DFT results

We ran r2SCAN+U on Fe2Sr3O5 [Immm] (remark: without scattering by spins) and found that its lattice thermal conductivity along the a axis at 600 K from the Boltzmann transport equation with r2SCAN+U is 2.26 W/m-K, its κ_lat,b (600 K, BTE, r²SCAN+U) is 3.52 W/m-K, its c-axis lattice thermal conductivity at 600 K from the Boltzmann transport equation with r2SCAN+U is 2.88 W/m-K, its largest eigenvalue of κ_lat (r2SCAN+U, phonon BTE, T = 600 K) is 3.52 W/m-K and its κ_l,avg (600 K, isotopically pure, BTE, r²SCAN+U) is 2.89 W/m-K. When CdRb2O2 [Pbcn] is calculated with r2SCAN+rVV10, the magnetization M is 0.00 μ_B/atom. When Sr2CoSbO6 [C2/m] is calculated with r2SCAN+U+rVV10, the average volume per atom is 12.3 Å³/atom. We ran DD-RSH-CAM with spin-orbit coupling on scheelite-type MoCaO4 [I41/a] and found that its computed bandgap energy is 6.42 eV. As measured, it has a band gap of 3.87 eV (powder, optical band gap). We ran HSE on Ta3NdO9 [P21/m] (remark: 4f levels left out) and found that its computed smallest direct band-gap energy E_g,dir is 4.26 eV. We ran r²SCAN on GaCo4Fe2Si [R-3m] and found that its average volume per atom is 11.1 Å³/atom. When Cu2HfIn [Fm-3m] is calculated with r²SCAN, the theoretical density is 10.91 g/cm³, the formation energy ΔE_cp relative to the most competing phases is -9 meV atom⁻¹, the crystal binding energy relative to isolated atoms is 4.35 eV per atom and the N(E_F) is 0.30 per eV per atom. When Al2YErO6 [Pmc21] is calculated with r²SCAN, the BTE-calculated LTC along the a axis at 300 K using r2SCAN is 9.41 W/m-K, the lattice contribution to the thermal conductivity along b at 300 K (Boltzmann transport, r2SCAN meta-GGA) is 9.92 W/m-K, the κ_L along c at 300 K (r2SCAN-BTE) is 8.46 W/m-K, the phonon mean free path at which the normalized cumulative κ_L reaches 0.5 (BTE with r2SCAN, T = 300 K) is 94.3 nm, the average lattice thermal conductivity κ_L at 300 K without isotope scattering (Boltzmann transport equation, r2SCAN) is 9.32 W/m-K and the r2SCAN BTE 4ph share of heat-carrying phonon scattering at T = 300 K is 3.0 %.